First-principles data

Sc2S3 [R-3], at 2 GPa
functional: DFT-r2SCAN
change in volume: -2.811 %

BiLaNa₂S₄ [P2/m]
functional: r²SCAN+D4
mean electronic relative permittivity: 5.969
long-wavelength refractive index (mean over directions): 2.443

ordered Ba₀.₅Sr₀.₅Cd₂InGa [Amm2]
functional: HISS
volume: 26 Å³ per atom

InGaAl2Sb4 [P-4m2], at 2 GPa
functional: DFT-PBEsol
volume: 29 Å³ per atom

NbWC [P3̄m1]
functional: optB86b-vdW
formation energy: -0.3 eV per atom

Fe₂RuIrSr₂Ge₄ [C222]
functional: PET-OMat-S (machine-learned potential)
volume: 19 Å³ per atom

Ni₈Ru [I4/mmm]
functional: MACE-MPA-0 (machine-learned potential)
bulk modulus: 215 GPa

Pb2Sn2Te3Se [Cm]
functional: GLLB-SC
mean electron effective mass: 0.14 electron masses

La₂AsTe [P4/mmm]
functional: RPA@r²SCAN
formation energy: -1.7 eV per atom

ordered Mg₀.₅Zn₀.₅Se [P3m1], -2% strain applied along the [0001] axis
functional: DFT-r2SCAN
calculated smallest direct gap: 2.199 eV

Ga₂O₃ [R3m]
functional: LAK
calculated smallest direct gap: 2.729 eV
experimental value: Ga2O3 (β, C2/m): smallest direct gap = 4.9 eV (ARPES)

MgGeN₂ [P3m1]
functional: HSEsol
calculated smallest direct gap: 1.402 eV
experimental value: MgGeN2 (Pna21): band gap = 4.28 eV (film, optical transmittance)

Cd2Hg2ZnS5 [I-4m2], -0.5% biaxial strain in the (001) plane
functional: PET-OMat-S (machine-learned potential)
lowest optical phonon at the zone centre (negative if imaginary): 26.90 cm⁻¹

Rh₂Cr [P6₃/mmc]
functional: DFT-PBEsol
volume: 13 Å³ per atom

NiAs-type ScTe [P63/mmc], +3% uniaxial strain along [11-20], other dimensions held
functional: DFT-PBEsol
lowest optical phonon at the zone centre (negative if imaginary): 114.8 cm⁻¹

Li3NbO4 [I4/mmm], +0.75% biaxial strain in the (110) plane
functional: DFT-r2SCAN
volume: 9 Å³ per atom
experimental value: unstrained Li3NbO4 (C2/m): volume = 9.39 Å³/atom (20 K, diffraction)

Ag2SbAlTe4 [I-4]
functional: BEEF-vdW
remark: without LO-TO splitting
highest zone-center phonon frequency: 274 cm⁻¹

VF₅ [P4/n], at 3 GPa
functional: vdW-DF2
volume: 12 Å³ per atom
experimental value: VF5 (Pnma) at ambient pressure: volume = 14.16 Å³/atom (diffraction)

AlSiCN [P3m1], biaxial ε_∥ = +1.2%, (0001) plane
functional: DFT-r2SCAN
lattice constant a: 3.128 Å
lattice constant c: 5.001 Å
density: 3.178 g/cm³
mean distance to the nearest neighbour: 1.855 Å
shortest distance from C to its first shell of neighbours: 1.888 Å
longest distance from C to its first shell of neighbours: 2.008 Å

PbTe [P63/mmc], -0.8% uniaxial strain along [11-20]
functional: DFT-r2SCAN
volume: 35 Å³ per atom
experimental value: unstrained PbTe (Fm-3m): volume = 33.61 Å³/atom (298 K, diffraction)

Rb₃KBrCl₃F₄ [Amm2]
functional: DFT-PBEsol
mean electronic relative permittivity: 2.704
long-wavelength refractive index (mean over directions): 1.644

IrSn2 [Fm-3m]
functional: RPA@r²SCAN
formation energy: -0.3 eV per atom

Ti2MoNi [P4/mmm]
functional: DFT-r2SCAN
remark: without LO-TO splitting
highest zone-center phonon frequency: 307 cm⁻¹

ZnFeY₂C [P4/mmm], +1.2% strain applied along the [110] axis
functional: DFT-HSE06
density of states within about 0.2 eV of the Fermi level: 0.319 states/eV per atom
energy relative to the unstrained cell: 0.891 meV/atom
uniaxial stress, positive in tension: 1.382 GPa